DFT results

With Stillinger-Weber (force field), we obtain for rhombohedral ordered HgS0.2Te0.8 (#160) a V/N of 31.7 Å^3/atom. Calculations on LaScO3 (P-3m1) with MACE-MPA-0 (machine-learned potential) yield a lowest q = 0 optical phonon frequency ν_opt (minus sign if imaginary) of 59.00 1/cm. Calculations on MgCdZn2S4 (P3m1) (+1% biaxial strain in the (0001) plane) with HSE06@PBE yield a calculated Eg^dir of 2.901 eV. Calculations on orthorhombic CaO6SrTi2 (#44) with GGA-PBEsol yield a calculated Eg^dir of 2.267 eV. With MACE-MPA-0 (machine-learned potential), we obtain for alpha-GaLiO2 a formation energy per atom of -2.11 eV per atom. Calculations on rhombohedral AlO4ScZn (#160) (biaxially strained by -2.4% in the (0001) plane) with r²SCAN yield a calculated Eg^dir of 3.814 eV. With GGA-PBEsol, we obtain for orthorhombic BaH2 (#62) a lattice parameter along the a axis of 6.694 Å, a cell length b of 4.120 Å, a c of 7.758 Å, a D_calc of 4.326 g/cm^3, an average nearest-neighbor distance of 2.639 Å and a d_min(Ba–any atom) of 2.568 Å. Experiment gives it a = 6.792, b = 4.168, c = 7.858 Å (diffraction, on the paper's own axes) and a density of 4.16 g/cm³ (orthorhombic, 298 K). Calculations on monoclinic B7CCrNb (#6) (constrained to the VCrB7C lattice) with GGA-PBEsol yield an average nearest-neighbor distance of 1.758 Å and a mean distance d_avg of the 12 nearest atoms from the Nb site of 2.215 Å.